Calculated properties

TASK gives CCl2Lu2 [R-3m] (at a pressure of 2 GPa) (remark: doubtful) a mh* (harmonic average over directions) of 1.046 m₀.
SCAN+rVV10 predicts that YZrNO2 [I212121] has a mh* (harmonic average over directions) of 1.042 m₀.
r2SCAN+SOC gives anatase-type O2Sn [I41/amd] (remark: doubtful) a mh* (harmonic average over directions) of 2.905 m₀.
DFT-r2SCAN predicts that CH4 [I-43m] (at a pressure of 1.5 GPa) (remark: doubtful) has a mh* (harmonic average over directions) of 1.495 m₀.
DFT-PBEsol gives Y3ScBi4O12 [Pm] a mh* (harmonic average over directions) of 2.405 m₀.
WC predicts that BaCaBiBr [R-3m] (-1.5% uniaxial strain along [1-100]) has a mh* (harmonic average over directions) of 1.211 m₀.
r2SCAN+rVV10 gives double perovskite Ba2O6WZn (remark: doubtful) a mh* (harmonic average over directions) of 0.832 m₀.
HLE17 predicts that AlB3N4 [Cm] has a mh* (harmonic average over directions) of 1.869 m₀.
r2SCAN+D3(BJ) predicts that skippenite (Bi2Se2Te) ((11-20) biaxial strain, ε∥ = +4.5%, ε⊥ = 0) has a mh* (harmonic average over directions) of 0.524 m₀, a strain energy Es of 23.42 meV/atom and a mean in-plane stress (negative in compression) of 2.313 GPa.
TPSS predicts that Al3Ga2P8Sc3 [Cmm2] ((001) in-plane biaxial strain of +0.8%) has a mh* (harmonic average over directions) of 1.526 m₀.
DFT-PBEsol predicts that alpha-C3Mg2 (remark: doubtful) has a mh* (harmonic average over directions) of 1.260 m₀.
DFT-r2SCAN gives GePb2Te3 [Immm] (remark: doubtful) a mh* (harmonic average over directions) of 0.100 m₀.
AM05 predicts that Cd6S2SeTe3 [Cm] (+2% biaxial strain in the (001) plane) has a mh* (harmonic average over directions) of 0.168 m₀, a strain energy Es of 3.970 meV/atom and a mean in-plane stress (negative in compression) of 1.030 GPa.
DFT-PBEsol predicts that InB3N4 [Amm2] (+1.5% biaxial strain in the (010) plane, other dimensions held) has a mh* (harmonic average over directions) of 0.527 m₀, a strain energy Es of 6.871 meV/atom and a mean in-plane stress (negative in compression) of 7.817 GPa.
mBEEF gives HfSSe [C2/m] (at a pressure of 3 GPa) a mh* (harmonic average over directions) of 0.480 m₀.
DFT-PBEsol gives Br6OsTl [R-3m] a mh* (harmonic average over directions) of 1.179 m₀ and a maximum site-projected spin moment of 1.606 Bohr magnetons.
rSCAN gives Ba2GeS3 [C2/c] (remark: doubtful) a mh* (harmonic average over directions) of 1.753 m₀.
HISS gives Al4GdO12Y3 [Pm] a mh* (harmonic average over directions) of 0.980 m₀ and a maximum site-projected spin moment of 6.927 Bohr magnetons.
DFT-r2SCAN predicts that O8V2W [Cmm2] has a mh* (harmonic average over directions) of 1.858 m₀.
GLLB-SC gives LiCd2GaS4 [I-4] (+1.5% biaxial strain in the (001) plane) a mh* (harmonic average over directions) of 0.738 m₀.
DFT-PBEsol predicts that Cd4MgSe5 [I-4] has a mh* (harmonic average over directions) of 0.222 m₀.
r2SCAN+D3(BJ) predicts that C8H32N4O16P4 [I-4] (at 2 GPa) (remark: doubtful) has a mh* (harmonic average over directions) of 6.872 m₀.
DFT-PBEsol gives Ac2O4Zn [I4/mmm] ((001) in-plane biaxial strain of -0.5%) a mh* (harmonic average over directions) of 0.678 m₀, a strain energy Es of 0.654 meV/atom and a mean in-plane stress (negative in compression) of -1.269 GPa.
As measured, unstrained CuGaS2 (I-42d) has a hole mass of 0.69 m_e (single crystal, Hall-effect analysis). DFT-r2SCAN predicts that chalcopyrite CuGaS2 [I-42d] (+1.5% uniaxial strain along [100], other dimensions held) has a mh* (harmonic average over directions) of 0.462 m₀ and a uniaxial tensile stress (negative in compression) of 1.716 GPa.
When unstrained SSn (orthorhombic, Pnma) is measured, the hole mass is 0.95 m_e (density-of-states). DFT-r2SCAN gives beta-SSn [Cmcm] ((010) in-plane biaxial strain of -1%) (remark: doubtful: the gap is so narrow that the bands may be inverted) a mh* (harmonic average over directions) of 0.125 m₀.
MGGAC gives LiRhSnZr [F-43m] (remark: doubtful) a mh* (harmonic average over directions) of 0.916 m₀.
HSE06+D3 gives CO2 [Pa-3] (at a pressure of 1.5 GPa) (remark: doubtful) a mh* (harmonic average over directions) of 4.030 m₀.
vdW-DF-cx gives AuBGeS4 [I-4] a mh* (harmonic average over directions) of 1.153 m₀.
DFT-r2SCAN predicts that Ba3O7Ti2 [Imm2] ((010) in-plane biaxial strain of -3%) (remark: doubtful: two programs disagree under PBEsol) has a mh* (harmonic average over directions) of 1.314 m₀.
rev-vdW-DF2 gives C11H8BrN3O [P-1] (at 2 GPa) (remark: doubtful) a mh* (harmonic average over directions) of 2.016 m₀.
DFT-HSE06 gives GdHO [R-3m] a mh* (harmonic average over directions) of 0.822 m₀ and a maximum site-projected spin moment of 6.845 Bohr magnetons.
DFT-PBEsol predicts that Rb2S4SeTe [P1] (+1.2% [001] uniaxial strain) has a mh* (harmonic average over directions) of 1.299 m₀, a strain energy Es of 0.159 meV/atom and a uniaxial tensile stress (negative in compression) of 0.141 GPa.